When ZnTiCl6 (R-3) is calculated with PBEsol, the calculated lowest direct bandgap is 1.945 eV. When GaAlSe3 (C2/m) (at 1 GPa) is calculated with PBE, the longest Se–X distance (X = first-shell neighbor) is 2.633 Å and the dilatation ΔV/V is -1.701 %. We ran r²SCAN on TiWS3Se (P3m1) (remark: doubtful: it includes the strain energy of another functional's geometry) and found that its ΔEf is -1.03 eV per atom. We ran rev-vdW-DF2 on PbSnCSe (P3m1) and found that its ΔEf is 0.53 eV per atom. We ran PBEsol on Hf2ZrTiSi4 (Pm) and found that its ΔEf is -0.90 eV per atom. When K2TeBr6 (Fm-3m) at ambient pressure is measured, the volume is 34.47 Å³/atom (diffraction). We ran PBE on K2TeBr6 (potassium hexabromotellurate) (Fm-3m) (at 2 GPa) and found that its volume per atom is 32.6 Å³/atom. We ran PBEsol on Ba3ZrTi2O9 (P4mm) (at 10 GPa) and found that its unit-cell parameter a is 3.989 Å, its unit cell dimension c is 11.88 Å, its ρ_calc is 6.528 g/cm^3, its average nearest-neighbor distance ⟨dNN⟩ is 2.123 Å, its min. O–1NN distance is 1.908 Å and its longest O–X distance (X = first-shell neighbor) is 2.097 Å. When MgZnHf2O6 (R3) is calculated with GW (G0W0 from PBEsol), the calculated bandgap energy is 6.38 eV.